Simulation summary

GGA-PBEsol gives a two-dimensional structure of ordered W0.5Mo0.5Se0.5Te1.5 (remark: doubtful) an ionization energy of 4.79 eV.
GGA-PBE predicts that In3AlSb3As [Pmmm] (+0.8% uniaxial strain along [100]) has a density of states within about 0.2 eV of the Fermi level of 0.540 states/eV per atom, an energy relative to the unstrained cell of 0.280 meV/atom and a uniaxial stress, positive in tension of 0.345 GPa.
SCAN gives hexagonal WHfN2 [P-6m2, no. 187] a density of states within about 0.2 eV of the Fermi level of 0.132 states/eV per atom.
DFT-LDA predicts that cubic lanthanum aluminium oxide [Pm-3m, no. 221] (+2.25% biaxial strain in the (001) plane) has a volume of 10.8 Å³/atom. As measured, unstrained LaAlO3 (Pm-3m) has a volume of 11.08 Å³/atom (diffraction).
PET-OMat-S (machine-learned potential) gives hexagonal V2STe2 [P-6m2, no. 187] a volume of 22.9 Å³/atom.
GGA-PBE predicts that rhombohedral Al2Sc5N7 [R-3m, no. 166] has a lattice constant a of 3.116 Å, a lattice constant c of 53.09 Å, a density of 4.205 g/cm³, a mean distance to the nearest neighbour of 2.185 Å, a shortest distance from Al to its first shell of neighbours of 2.127 Å and a longest distance from Al to its first shell of neighbours of 2.127 Å.
GGA-PBEsol gives RuNiAl2 [P4/mmm] (+3% shear strain between [100] and [001]) a density of states within about 0.2 eV of the Fermi level of 0.345 states/eV per atom, a mean Fermi velocity of 5.346 10⁵ m/s, an energy relative to the unstrained cell of 4.050 meV/atom and a shear stress of 3.448 GPa.
PET-OMat-S (machine-learned potential) gives Pt2Ni2SiGe3 [Pm] a volume of 15.0 Å³/atom.
r2SCAN meta-GGA gives cubic vanadium hemicarbide (V2C) [Fd-3m, no. 227] (remark: doubtful: it includes the strain energy of another functional's geometry) an energy of formation of -0.46 eV/atom. As measured, V2C (β, hexagonal, P63/mmc) has a formation enthalpy of -147.4 kJ/mol (298 K).
GGA-PBE gives orthorhombic Pd2CoTi3Ge3 [Amm2, no. 38] (+2.25% shear strain between [010] and [001]) a density of states within about 0.2 eV of the Fermi level of 0.779 states/eV per atom, an energy relative to the unstrained cell of 1.698 meV/atom and a shear stress of 1.590 GPa.
PET-OMat-S (machine-learned potential) predicts that Ba2TiSnO6 [P4/mmm] (+4.5% uniaxial strain along [110]) has a volume of 14.3 Å³/atom.
r2SCAN meta-GGA gives rhombohedral ordered Sc0.75In0.25N [R-3m, no. 166] an elastic constant C33 of 407.4 GPa, an elastic constant C44 of 117.3 GPa, a Poisson's ratio (Hill average) of 0.226, a longitudinal speed of sound in a polycrystal of 8.477 km/s, a transverse speed of sound in a polycrystal of 5.047 km/s and an elastic Debye temperature of 731.1 K.
r2SCAN meta-GGA gives orthorhombic ordered Na0.25Rb0.75H [Fmm2, no. 42] an energy of formation of -0.23 eV/atom.
r2SCAN meta-GGA gives monoclinic ordered Si0.5Ge2.5N4 [Pm, no. 6] (-0.8% biaxial strain in the (001) plane) a longest distance from Si to its first shell of neighbours of 1.770 Å and a strain normal to the (001) plane of 0.595 %.
PET-MAD-S 1.6 (machine-learned potential) gives tetragonal CuLiCl2 [P4/mmm, no. 123] an energy of formation of -1.25 eV/atom.
GFN1-xTB (tight binding) predicts that rhombohedral GeTi3O8 [R3m, no. 160] (+1.2% biaxial strain in the (0001) plane) has an energy relative to the unstrained cell of 2.116 meV/atom and a mean in-plane stress, positive in tension of 1.348 GPa.
r2SCAN meta-GGA gives monoclinic In3P2As [Cm, no. 8] (Cm order with 39% unlike pairs) an energy relative to the Cm order with 50% unlike pairs of 1.457 meV/atom.
GGA-PBEsol gives L10 NiFe (-1% uniaxial strain along [110]) (remark: without LO-TO splitting) a top optical phonon of 302 cm-1.
GGA-PBEsol gives rhombohedral WZr4C5 [R-3m, no. 166] an energy of formation of -0.75 eV/atom.
GGA-PBE predicts that CSi3 [P3] has a hole mass (harmonic mean over directions) of 0.444 m_e.
GGA-PBEsol gives cubic BiAuLi2 [F-43m, no. 216] (at 7.5 GPa) a volume of 16.9 Å³/atom. Experiment gives BiAuLi2 (F-43m) at ambient pressure a volume of 18.38 Å³/atom (diffraction).
GGA-PBEsol gives trigonal Al5GaP3As3 [P3m1, no. 156] a static permittivity of 11.5.
GGA-PBEsol predicts that tetragonal Sn2PbBaO6 [P4/mmm, no. 123] (remark: doubtful) has a hole mass (harmonic mean over directions) of 1.409 m_e.
DFT-LDA gives monoclinic NiPd2IrSi4 [Pm, no. 6] (remark: doubtful: it includes the strain energy of another functional's geometry) an energy of formation of -0.64 eV/atom.
MACE-MPA-0 (machine-learned potential) predicts that orthorhombic InKOSe [Pmm2, no. 25] (-2.4% uniaxial strain along [100]) has a volume of 25.9 Å³/atom.
GGA-PBEsol gives stishovite (silicon(IV) oxide) (at 6 GPa) an enthalpy relative to the I4/mmm structure of -296.4 meV/atom.
GGA-PBE gives cubic GaAuRb2Cl6 [Fm-3m, no. 225] a volume of 27.2 Å³/atom.
PET-OMat-S (machine-learned potential) gives orthorhombic CuCo [Pmm2, no. 25] a bulk modulus of 170 GPa.
DFT-LDA gives cubic yttrium palladium bismuthide (YPdBi) [F-43m, no. 216] (on the lattice of YNiBi) a shear modulus (Hill average) of 61.36 GPa, a Young's modulus (Hill average) of 163.2 GPa, an elastic constant C11 of 241.5 GPa, an elastic constant C12 of 119.0 GPa and an elastic constant C44 of 61.43 GPa.
MACE-MPA-0 (machine-learned potential) gives monoclinic GaAgSeTe [Cc, no. 9] a bulk modulus of 40 GPa.
GGA-PBEsol gives monoclinic SnCo3Nb3GeSi2 [Pm, no. 6] (-1% uniaxial strain along [100]) a density of states within about 0.2 eV of the Fermi level of 0.806 states/eV per atom, an energy relative to the unstrained cell of 0.226 meV/atom and a uniaxial stress, positive in tension of -0.884 GPa.
r2SCAN meta-GGA gives rhombohedral TiWCSi [R3m, no. 160] a lattice constant a of 3.074 Å, a lattice constant c of 19.16 Å, a density of 8.634 g/cm³ and a mean distance to the nearest neighbour of 2.244 Å.